Calculated properties

With DFT (LDA), we obtain for a film, in (110) orientation, of Sn (≈12 Å thick, Sn → Ge substitution at the outermost Sn sites) a work function φ of 4.6 eV.
With r2SCAN+rVV10, we obtain for a sheet of CuNi2I6 [C2/m] (2 layers) (remark: not the ground state) a work function φ of 5.7 eV.
With DFT (LDA), we obtain for the (110) surface of LaNiSi [I41md] (4.4 Å film) a work function φ of 3.2 eV.
Calculations on the (110) surface of Nb2VCN2 [I4/mmm] (8.6 Å film) with DFT-r2SCAN yield a work function φ of 3.3 eV.
With PBE+D3, we obtain for the Au (111) surface (18.8 Å thick film) a work function φ of 5.2 eV. In experiments on it, the work function is 5.31 eV ((111) face).
With DFT-PBE, we obtain for the B2 TaW (110) surface (13.8 Å thick film) a work function φ of 4.7 eV.
Calculations on the point defect Bi_{W} (site 1 of 2) in a sheet of tungsten molybdenum sulfide (W2MoS6) (25% Bi doping) with TPSS yield a work function φ of 5.6 eV.
With DFT-r2SCAN, we obtain for the (110) facet of vanadium cobalt silicide (VCoSi) [F-43m, #216] (5.7 Å thick film) a work function φ of 4.5 eV.